TiCoGeSi (#31) by r2SCAN => density of states N(E) averaged over approximately EF ± 0.2 eV 0.513 states/eV per atom
Cd6S5Se (#146), neutral S_i, 24-atom host supercell, chemical potentials taken from the elemental phases by rev-vdW-DF2 (remark: doubtful: it includes the strain energy of another functional's geometry) => ΔEf 1.3 eV
UIr2Si2 (#139), neutral V_U, supercell of 30 atoms by SOGGA11 => density of states N(E) averaged over approximately EF ± 0.4 eV 1.183 states/eV per atom, spin polarisation in the vicinity of the Fermi level 13.36 %, net magnetic moment of the simulation cell (spin only) 3.143 μ_B, largest atomic spin magnetic moment 1.771 μ_B
Ga2BN3 (100) surface (#44), thickness t = 5.9 Å by PBEsol => VBM depth below vacuum 5.5 eV
Mg3IrAu2 (110) surface (#123), thickness t = 8.8 Å by r2SCAN+SOC => work function Φ 4.2 eV
Sc5Ru4Pt (P4/mmm), (101) surface, 9.4 Å film by r2SCAN => specific surface energy 2.3 J/m²
LiTiIrSn (F-43m) by r2SCANh => calculated bandgap energy 1.8 eV
PbO (P212121), (001) surface, 13.0 Å film by r2SCAN => specific surface energy 0.3 J/m²
NaMgSO4F (C2/c) by HSE06 => calculated largest energy gap near the Fermi level 7.958 eV, calculated gap between the highest occupied and lowest unoccupied levels 7.958 eV
TiTa (010) surface (#65), thickness t = 8.0 Å by HISS => work function Φ 3.2 eV
Zr3Ru2NiGa3 (#189) by PET-OMat-S (machine-learned potential) => volume 17 Å3/atom
Pd6AuIn8 (R-3), (10-11) surface, 12.5 Å film by rev-vdW-DF2 (remark: doubtful: it includes the strain energy of another functional's geometry) => specific surface energy 1.1 J/m²
TiAgIn (100) surface (#12), thickness t = 7.1 Å by r2SCAN (remark: doubtful) => spin polarisation in the vicinity of the Fermi level 31.72 %
MoNiAl10 (#148) by BEEF-vdW => density of states N(E) averaged over approximately EF ± 0.4 eV 0.496 states/eV per atom
MgMnF4 (010) surface (#15), thickness t = 10.8 Å by HISS => VBM depth below vacuum 8.5 eV
Zr3PbO8 (#121), neutral V_O (3-fold site), 24-atom host supercell, chemical potentials taken from the elemental phases by LDA (remark: doubtful: it includes the strain energy of another functional's geometry) => ΔEf 2.6 eV
Ag2SnTe3 (010) surface (#43), thickness t = 13.5 Å by r2SCAN => VBM depth below vacuum 5.2 eV
TiSn4S5Se5 (#156), P_Se (site 3 of 5), 1-in-15 replacement by LDA => calculated gap between the highest occupied and lowest unoccupied levels 0.000 eV
Ag2Zn2TeO6 (010) surface (#12), thickness t = 13.8 Å by mBEEF => VBM depth below vacuum 5.2 eV
BaMgPt2Zn (#119), Au_Pt, 1-in-10 replacement by r2SCAN => substitution energy 0.4 eV
LaTaO4 (#88) by r2SCAN => volume 14 Å3/atom; vs measured: LaTaO4 (Cmc21): volume = 13.63 Å³/atom (diffraction)
Ba3Hf2MnO9 (#164) by HSE06 => lattice parameter along the a axis 5.752 Å, unit-cell edge length c 7.053 Å
ordered Hf0.5Zr0.5GeO4 (#6), Ga_Ge (site 2 of 2), 1-in-8 replacement by PBEsol (remark: doubtful) => net magnetic moment of the simulation cell (spin only) 0.253 μ_B, largest atomic spin magnetic moment 0.016 μ_B
Rb2AsOF5 (100) surface (#107), thickness t = 8.9 Å by r2SCAN+D3(BJ) => EA 2.4 eV
LaPd4In2 (I4/mmm), (101) surface, 8.7 Å film by HSE06 => density of states N(E) averaged over approximately EF ± 0.2 eV 0.343 states/eV per atom
PtSi2 (010) surface (#58), thickness t = 12.0 Å by PBEsol => density of states N(E) averaged over approximately EF ± 0.2 eV 0.436 states/eV per atom
InGa4NAs4 (#160) by PBEsol => bulk modulus B0 76 GPa
ordered Cu2GeSe2.5S0.5 (#1) by PBEsol => mixing enthalpy with respect to Cc Cu2GeSe3 and Cc Cu2GeS3 9.908 meV/atom
TlSe-type In0.5Ga0.5Te (100) surface (#140), thickness t = 8.3 Å by TM => EA 4.7 eV
AsSe2 (#5), ultrathin sheet, 2-layer stack by HSE06+D3 => cleaving energy 0.2 J/m²
NbWS2Te2, Cl_S (next to 2 Nb and 1 W) in a sheet, 1-in-12 replacement by PBEsol (remark: doubtful: the cells may differ in a second way, such as a distortion that only some of them made, so their differences needn't come from the stated change) => work function Φ 4.9 eV
δ′-Ti2N, Bi_Ti, 1-in-20 replacement by r2SCAN+SOC => density of states N(E) averaged over approximately EF ± 0.4 eV 0.545 states/eV per atom